First-principles data

| Formula | Space group | Case | lab value | Theory | Remark | Result |
|---|---|---|---|---|---|---|
| Na4GeO3 | Cc | - | - | r²SCAN+D3(BJ) | - | calculated min. direct gap 2.441 eV |
| WMoSe4 | - | free-standing 2D crystal, uniaxial strain of +1.5% in the sheet plane, transverse to the shortest primitive vector, no Poisson relaxation | - | Stillinger-Weber (force field) | - | elastic strain energy 2.597 meV/atom; 2D uniaxial stress σ (positive in tension) 1.748 N/m |
| LuI2 | Fm-3m | - | - | WC | - | DOS near EF (about ±0.2 eV) 0.758 states/eV per atom; average band velocity magnitude at EF 4.408 10⁵ m/s |
| KYAg10 | P6/mmm | uniaxially strained by +0.8% along [1-100] | - | DFT-PBEsol | - | lattice constant a 5.556 Å; lattice constant c 9.148 Å; ρ 8.241 g/cc; average distance from each atom to its closest neighbor 2.842 Å; shortest bond length from K to its first coordination sphere 3.191 Å; d_max from K to its first coordination shell 3.613 Å |
| ErZnPb | F-43m | under biaxial strain of +1.5% in the (001) plane | - | DFT-PBEsol | not the ground state | ρ 9.737 g/cc; average distance from each atom to its closest neighbor 2.899 Å; shortest bond length from Zn to its first coordination sphere 2.899 Å; d_max from Zn to its first coordination shell 2.899 Å; out-of-plane strain ε⊥ for the (001) orientation -0.935 % |
| HfZrSe2Te2 | P2/m | uniaxially strained by +2.4% along [001] | - | rVV10 | - | calculated energy band gap 0.0 eV |
| Ni5CuSe6 | R-3 | - | - | PW91 | - | DOS near EF (about ±0.4 eV) 0.693 states/eV per atom |
| Si2GeN4 | P21/m | uniaxially strained by +2% along [010] | - | DFT-PBEsol | - | V/N 11 Å³/atom |
| double perovskite Cs2NaScCl6 | Fm-3m | - | - | DFT-HSE06 | - | calculated energy band gap 5.6 eV |
| Ta2O5 | Pmm2 | uniaxially strained by -2.4% along [010] | unstrained Ta2O5 (Amm2): band gap 4.0 eV (powder, diffuse reflectance) | DFT-PBEsol | - | calculated energy band gap 2.1 eV |
| GaSe | - | sheet, +0.75% biaxial strain in its plane | - | DFT-PBEsol | - | electron affinity χ 3.9 eV |
| WNbTe4 | - | sheet, +2% biaxial strain in its plane | - | CHGNet 0.3.0 (machine-learned potential) | - | elastic strain energy 2.923 meV/atom; avg. in-plane σ2D (tension > 0) 0.593 N/m |
| HgMg3S4 | Cm | - | - | DFT-PBE | - | CBM effective mass 0.21 mₑ |
| KCd4P3 | R-3m | +1.5% biaxial strain in the (0001) plane | - | HSEsol | - | calculated energy band gap 0.3 eV |
| BaSrZrSnO6 | P42/mmc | - | - | DFT-r2SCAN | doubtful | hole effective mass (harmonic mean over directions) 1.234 mₑ |
| wurtzite ZnS | P63mc | under biaxial strain of +2.4% in the (0001) plane | unstrained ZnS (2H, P63mc): band gap 3.91 eV (2 K, gap at Gamma) | GW (G0W0@PBE) | - | calculated min. direct gap 2.997 eV |